{"formula": "ScIn3GaN5", "sg": "Imm2", "xc": "r2SCAN+D3(BJ)-ATM", "E_form [eV/atom]": -0.55}
{"formula": "Ca2CdSb2", "sg": "Pnma, no. 62", "xc": "BEEF-vdW", "remark": "doubtful: it includes the strain energy of another functional's geometry", "E_form [eV/atom]": -0.77}
{"formula": "TiSi3C4", "sg": "Amm2", "case": "Nb substituting for Ti, 1 in 6", "xc": "r2SCAN meta-GGA", "length of lattice vector a [Å]": 3.135, "length of lattice vector b [Å]": 6.332, "unit-cell edge length c [Å]": 8.933, "average of the 4 shortest interatomic distances from the doping site [Å]": 2.027, "atomic volume change ΔΩ/Ω_0 [%]": 0.510}
{"formula": "Ti2Ir2NiCuAl2", "sg": "P-4m2", "case": "neutral Ti-on-Cu antisite, 32-atom cell, from the pure elements", "xc": "r2SCAN meta-GGA", "remark": "doubtful", "energy of formation [eV]": -0.33}
{"formula": "Zr6FeBi2", "sg": "P31m, no. 157", "case": "Bi-site Sn, 1 in every 6 substituted", "xc": "OFR2", "remark": "doubtful: it includes the strain energy of another functional's geometry", "ΔE_sub [eV]": -0.20}
{"formula": "Ca2ScRh7P3", "sg": "I-4m2, no. 119", "case": "Ca-site Y, 1 in every 4 substituted", "xc": "PET-MAD-S 1.6 (machine-learned potential)", "ΔE_sub [eV]": -1.11}
{"formula": "Mg3WO6", "sg": "R-3, no. 148", "xc": "WC", "remark": "doubtful: it includes the strain energy of another functional's geometry", "E_form [eV/atom]": -2.58}
{"formula": "GdLuO3", "sg": "Pnma, no. 62", "xc": "GGA-PBEsol", "length of lattice vector a [Å]": 5.870, "length of lattice vector b [Å]": 8.227, "unit-cell edge length c [Å]": 5.600, "density [g/cc]": 9.339, "average nearest-neighbor distance [Å]": 2.198, "shortest interatomic distance [Å]": 2.168}
{"formula": "YPt6Ga", "sg": "P4/mmm, no. 123", "case": "neutral Pt vacancy (next to 2 Ga, 8 Pt and 2 Y), periodic cell with 32 atoms", "xc": "r2SCAN+SOC", "average DOS within approximately ±0.4 eV of the Fermi level [states/eV per atom]": 0.560}
{"formula": "zinc-blende cadmium sulphide", "sg": "F-43m, no. 216", "case": "Cd-site Na, 1 in every 16 substituted", "xc": "GGA-PBEsol", "theoretical width of the largest electronic gap close to E_F [eV]": 1.163, "theoretical energy gap between occupied and unoccupied states [eV]": 0.000, "lab value": "undoped CdS (F-43m): band gap 2.5 eV"}
{"formula": "Pb2Cd2S3Te", "sg": "Cm, no. 8", "case": "(010) facet, 4.1-Å-thick slab", "xc": "GGA-PBEsol", "remark": "doubtful: the cells may differ in a second way, such as a distortion that only some of them made, so their differences needn't come from the stated change", "specific surface energy [J/m²]": 0.23}
{"formula": "VWMoRu", "sg": "F-43m, no. 216", "case": "(110) facet, 4.3-Å-thick slab", "xc": "r2SCAN meta-GGA", "theoretical VBM–CBM gap [eV]": 0.00}
{"formula": "Cr2Si2O7", "sg": "C2/m, no. 12", "case": "neutral O vacancy (site 3 of 3), periodic cell with 33 atoms", "xc": "r2SCANh", "remark": "not the ground state", "theoretical width of the largest electronic gap close to E_F [eV]": 2.603, "theoretical energy gap between occupied and unoccupied states [eV]": 2.603, "total spin magnetic moment of the cell [μ_B]": 18, "maximum atom-resolved spin moment [μ_B]": 2.825}
{"formula": "Sn2Si5CGe6", "sg": "P1, no. 1", "case": "neutral Si vacancy (site 5 of 5), vs. pure elements, 28 atoms/cell", "xc": "HSE06 hybrid DFT", "remark": "doubtful: it includes the strain energy of another functional's geometry", "energy of formation [eV]": 1.25}
{"formula": "Rb2VCl3F", "sg": "Immm, no. 71", "case": "(100) facet, 10.5-Å-thick slab", "xc": "MACE-MPA-0 (machine-learned potential)", "remark": "not the ground state", "specific surface energy [J/m²]": 0.22}
{"formula": "Hf2NbTe6", "sg": "C2/m", "case": "sheet, 2 layers", "xc": "HISS", "average DOS within approximately ±0.2 eV of the Fermi level [states/eV per atom]": 0.354}